DFT results

- NaSnBi (space group P63mc): r²SCAN density of states within about 0.2 eV of the Fermi energy 0.082 states/eV per atom
- ordered Hf₀.₆Zr₀.₄O₂ (space group R-3m, No. 166): PET-OMat-S (machine-learned potential) stiffness matrix element C44 171.3 GPa, VRH Poisson's ratio 0.299, longitudinal wave speed c_L in a polycrystal 6.610 km/s, shear sound speed (polycrystalline) 3.537 km/s, θ_D^el 529.1 K
- AlAgMg₂Te₄ (space group I-42m, No. 121), -1% biaxial strain in the (100) plane: BEEF-vdW average volume per atom 33.3 A^3/atom
- SnCuAg₂Te₄ (space group Aem2, No. 39): PET-OMat-S (machine-learned potential) average volume per atom 31.7 A^3/atom
- SnCo (space group Pm-3m, No. 221), on the lattice of CoAl: HSE06 density of states within about 0.2 eV of the Fermi energy 0.446 states/eV per atom, stiffness matrix element C11 526.3 GPa, stiffness matrix element C12 557.3 GPa, stiffness matrix element C44 164.0 GPa
- MnBeTe₂ (space group I-42d, No. 122): LDA net magnetic moment μ 0.00 μ_B/atom
- SiO₂ (space group P6₃22, No. 182), -3% uniaxial strain along [1-100]: Vashishta (force field) average volume per atom 14.2 A^3/atom [measured: unstrained SiO2 (P3121): volume 12.58 Å³/atom (diffraction)]
- B₅PAs₂Sb₂ (space group I-4m2, No. 119): M11-L hole effective mass (harmonic mean over directions) 0.237 m_0
- PdPt₄MgSb (space group P4/mmm, No. 123), +1.5% biaxial strain in the (001) plane: SCAN density of states within about 0.2 eV of the Fermi energy 0.391 states/eV per atom
- MoGe2 (space group P6222): CHGNet 0.3.0 (machine-learned potential) average volume per atom 15.4 A^3/atom [measured: MoGe2 (Pnma): volume 15.65 Å³/atom (diffraction)]
- HgI (space group I4/mmm): HSE06+D3 m_e* 0.21 m_0
- Ca₃SbBrCl₂ (space group P4/mmm, No. 123): PBEsol lowest zone-center optical phonon frequency (negative if imaginary) 38.07 cm⁻¹, direction-averaged optical dielectric constant 4.998, polarization-averaged long-wavelength refractive index 2.236
- Al₂AgCuTe₄ (space group P1, No. 1): PBEsol E_f -0.24 eV per atom
- Ag2GeO3 (space group Cc): SevenNet-l3i5 (machine-learned potential) lowest zone-center optical phonon frequency (negative if imaginary) 23.43 cm⁻¹
- Ag2HgPbS2Te2 (space group C2), +2% uniaxial strain along [010]: PBEsol calculated bandgap 0.00 eV
- Ag₅Pt₃ (space group R-3m, No. 166): PET-MAD-S 1.6 (machine-learned potential) average volume per atom 16.4 A^3/atom